Computed values

We ran HSE06 on MgHg4Se5 (I-4m2) and found that its calculated bandgap energy is 0.41 eV.

We ran r2SCAN on the SnCuLa3S7 (10-11) surface (P63) (remark: may be polar) and found that its surface energy γ is 0.67 J/m².

When ScBiO4 (I41md) is calculated with r2SCAN, the density ρ is 6.79 g cm⁻³, the energy above the convex hull of competing phases is 42 meV per atom and the crystal binding energy relative to isolated atoms is 5.04 eV/atom.

When a neutral O vacancy in RaNb8O14 (Pbam) (O-rich) is calculated with r2SCAN, the formation energy E_f is 4.93 eV.

When the dilute limit of F doping in Hf4ZnN3 (P63/mmc) is calculated with r2SCAN, the E_sol(F_N) is -2.37 eV, the E_sol(F_N) at the solubility limit is 2.62 eV and the ΔV per F-for-N substitution is 4.3 Å³.

When Al15CoCu8O32 (C2/m) is calculated with r2SCAN+U, the shear modulus of elasticity is 95 GPa and the modulus of elasticity is 247 GPa.

We ran the study of adsorption in HSE06 (starting from r2SCAN+rVV10's structures) on the (011) surface of BaIn2Te2S2 (Cccm) and found that its HSE06 ΔE_ads(O) is 1.57 eV, its HSE06 ΔE_ads(S) is 0.11 eV and its ΔΔE_ads(O − S) from HSE06 hybrid DFT is 1.46 eV.

When Zr3Sc2Ge4 (Pnma) is calculated with r2SCAN (remark: the magnetic order is undecided), the net magnetization is 0.13 Bohr magnetons per atom.

We ran DD-RSH-CAM with spin-orbit coupling on Tl2Ge2Se5 (C2/c) and found that its calculated lowest direct band-to-band transition energy minus band gap in DD-RSH-CAM is 0.14 eV.

We ran r2SCAN on hcp Hf (P63/mmc) (no spin) and found that its volume is 22.4 Å3/atom. In the lab, Hf (P63/mmc) shows a volume of 22.35 Å³/atom (diffraction).

We ran r2SCAN on MoSi (P4/nmm) and found that its shear modulus of elasticity is 158 GPa and its modulus of elasticity is 387 GPa.

We ran r2SCAN on MgCdZn2O4 (Pm) and found that its shear modulus of elasticity is 34 GPa and its modulus of elasticity is 95 GPa.

We ran r2SCAN on Ti2PbO6 (Pbcn) and found that its formation energy from the elements is -2.53 eV/atom.

When Al2Zn2O5 (R3m) is calculated with HSE06 with spin-orbit coupling where it matters, at 300 K, the n-type DOS effective mass md* at the HSE06 level is 0.35 m_e.

When Cu3CaO4 (Pm-3n) is calculated with r2SCAN+U, the net magnetization is 0.00 Bohr magnetons per atom.

We ran vdW-DF-cx on PdS (palladium sulfide) (R-3m) and found that its formation energy from the elements is -0.20 eV/atom. When PdS (P42/m) is measured, the formation enthalpy is -18 kcal/mol (298 K).

We ran G₀W₀@r2SCAN on Na2Te4O9 (sodium tetratellurite) (P-1) and found that its one-shot GW band gap is 4.99 eV.

We ran r2SCAN+U on CrRbF4 (P4/mbm) and found that its density ρ is 3.96 g cm⁻³ and its energy above the convex hull of competing phases is 1 meV per atom.

When TaHf2Si2 (P4/mbm) is calculated with r2SCAN, the formation energy from the elements is -0.84 eV/atom.

When the raspite-type lead tungstate (10-2) surface is calculated with r2SCAN+rVV10, the surface energy γ is 0.61 J/m².

We ran r2SCAN on Sc5Si6 (Cmcm) and found that its calculated bandgap energy is 0.00 eV.

We ran r2SCAN+rVV10 on NaInSe2O8 (C2/m) and found that its calculated bandgap energy is 3.26 eV.

We ran r2SCAN on the dilute limit of Te doping in Nb2C (diniobium carbide) (P-3m1) and found that its E_sol(Te_Nb) is 3.35 eV, its E_sol(Te_Nb) at the solubility limit is 4.14 eV, its ΔV per Te-for-Nb substitution is 6.0 Å³ and its binding energy E_bind of the Te–vacancy pair (Te on the Nb sublattice) is 1.93 eV.

We ran r2SCAN+rVV10 on SnAlCuS4 (Imma) and found that its elongation of the Wulff polyhedron is 1.02, its flatness of the equilibrium crystal shape is 1.09, its percentage area of the main crystallographic form in the equilibrium habit is 26 %, its ⟨γ⟩_Wulff is 0.70 J/m², its energy of formation for a particle 5 nanometres in size is -0.687 eV/atom and its equilibrium morphology sphericity is 0.93.